Calculations on full-Heusler Ru2MnSb with DFT (PBE) yield a volume per atom of 15.2 A^3/atom.
Calculations on CsRuBrF5 in P21/m, no. 11 with r²SCAN+rVV10 yield a volume per atom of 18.8 A^3/atom.
Calculations on Li2SrP4O12 in P1, no. 1 with HSE06 hybrid DFT yield a volume per atom of 13.4 A^3/atom.
Calculations on MgPd2Bi in Fm-3m, no. 225 with DFT (PBE) yield a volume per atom of 18.9 A^3/atom.
Calculations on K3Cu3As2 in R-3m, no. 166 with r2SCAN meta-GGA yield a volume per atom of 24.4 A^3/atom.
Calculations on TiTaNb in Fmm2, no. 42 with r2SCAN meta-GGA yield a volume per atom of 17.8 A^3/atom.
With r2SCAN meta-GGA, we obtain for KAgS in Pnma, no. 62 a volume per atom of 31.7 A^3/atom.
Calculations on LaRuAsH in P4/nmm with r2SCAN meta-GGA yield a volume per atom of 17.1 A^3/atom.
With r2SCAN meta-GGA, we obtain for NbF5 in C2/c, no. 15 a volume per atom of 14.1 A^3/atom. When NbF5 (C2/m) is measured, the volume is 14.72 Å³/atom (diffraction).
With r²SCAN+rVV10, we obtain for Zr2CCl2 in P-3m1 a volume per atom of 18.3 A^3/atom.
With r²SCANh, we obtain for NaInS2 in R-3m, no. 166 a volume per atom of 20.8 A^3/atom. Measurements on NaInS2 (R-3m) find a volume of 20.76 Å³/atom (diffraction).
With DFT (PBE), we obtain for ScTaGa in P4/nmm, no. 129 a volume per atom of 19.6 A^3/atom.
Calculations on NaVTeO6 in Imma with r2SCAN meta-GGA yield a volume per atom of 13.8 A^3/atom.
Calculations on RbMgI2Br in P4/mbm with r2SCAN meta-GGA yield a volume per atom of 36.5 A^3/atom.
Calculations on K2Pt3 in P63/mmc, no. 194 with r²SCAN+rVV10 yield a volume per atom of 24.1 A^3/atom.
With r2SCAN meta-GGA, we obtain for Pt9B in P-31m, no. 162 a volume per atom of 14.7 A^3/atom.